DFT results

When Hf2CoB2 (Cmmm) is calculated with DFT-r2SCAN, the V/N is 12.4 A^3/atom. When BaAg2O2 (I41/amd) is calculated with DFT-r2SCAN, the V/N is 18.5 A^3/atom. When RuBrCl2 (Ama2) is calculated with r2SCAN+rVV10, the V/N is 23.6 A^3/atom. When K2PI5 (I4mm) is calculated with r2SCAN+rVV10, the V/N is 41.7 A^3/atom. We ran DFT-r2SCAN on triclinic Chevrel phase EuMo6S8 and found that its V/N is 18.9 A^3/atom. Experiment gives it a volume of 18.69 Å³/atom (diffraction). When NaMn(AsO4)(CO3) (P21) is calculated with r2SCAN+U, the V/N is 13.7 A^3/atom. When Sr2Au3P (Pmm2) is calculated with DFT-r2SCAN, the V/N is 24.6 A^3/atom. We ran DFT-r2SCAN on ZrAuIn2 (P4/mmm) and found that its V/N is 20.6 A^3/atom. When MnIn2Cl4 (Pbam) is calculated with r2SCAN+U+rVV10, the V/N is 26.3 A^3/atom. We ran DFT-r2SCAN on SrWO2N (P1) and found that its V/N is 12.6 A^3/atom. We ran DFT-r2SCAN on YFe6In6 (Immm) and found that its V/N is 17.6 A^3/atom. When Sc3FeAl3Sn2 (P-62m) is calculated with DFT-r2SCAN, the V/N is 19.2 A^3/atom. We ran DFT-r2SCAN on La2Fe12P7 (Pm) and found that its V/N is 13.7 A^3/atom. When FeNb3Se8S2 (Pm) is calculated with r2SCAN+rVV10, the V/N is 21.3 A^3/atom. When ScCoRhGa (F-43m) is calculated with DFT-r2SCAN, the V/N is 14.1 A^3/atom. When ZrIrAl (Pnma) is calculated with DFT-r2SCAN, the V/N is 17.3 A^3/atom. When BaCd3Br8 (R-3m) is calculated with r2SCAN+rVV10, the V/N is 31.9 A^3/atom. When Tl2CdGeO4 (Pmn21) is calculated with r2SCAN+rVV10, the V/N is 18.2 A^3/atom. When KCuPu2Te4 (Cmcm) is calculated with r2SCAN+rVV10, the V/N is 32.2 A^3/atom. When MgNi2SbO6 (R3) is calculated with r2SCAN+U, the V/N is 10.3 A^3/atom. When Fe2Co (Cmmm) is calculated with DFT-r2SCAN, the V/N is 11.4 A^3/atom. We ran DFT-r2SCAN on Ba2Sr8Mg (P4/mmm) and found that its V/N is 56.1 A^3/atom. When CsHgBr3 (Pm-3m) is calculated with r2SCAN+rVV10, the V/N is 34.2 A^3/atom. Experimentally, it has a volume of 38.42 Å³/atom (diffraction). We ran DFT-r2SCAN on MgTi3Zn4 (Pmmm) and found that its V/N is 15.7 A^3/atom. We ran DFT-r2SCAN on Y4PtS3 (Cmmm) and found that its V/N is 22.2 A^3/atom. When Ca2PtIn (P4/mmm) is calculated with DFT-r2SCAN, the V/N is 24.5 A^3/atom. We ran r2SCAN+U on CuMn2O4 (Imma) and found that its V/N is 10.5 A^3/atom. Experimentally, CuMn2O4 (Fd-3m) has a volume of 10.25 Å³/atom (diffraction). When MgRuIrSb (F-43m) is calculated with DFT-r2SCAN, the V/N is 15.5 A^3/atom. We ran r2SCAN+rVV10 on inverse perovskite Nd3SnN and found that its V/N is 24.7 A^3/atom. When La3Si2 (Immm) is calculated with DFT-r2SCAN, the V/N is 28.0 A^3/atom. We ran DFT-r2SCAN on CuAg5Zn2 (Amm2) and found that its V/N is 15.7 A^3/atom. We ran r2SCAN+rVV10 on CsCuS6 (P-1) and found that its V/N is 24.7 A^3/atom. Experiment gives it a volume of 25.24 Å³/atom (diffraction).